Simulation summary

rock salt rubidium fluoride (space group Fm-3m) by PET-OMAD-S (machine-learned potential) → volume 22 Å³/atom; vs lab value: volume 22.43 Å³/atom (diffraction)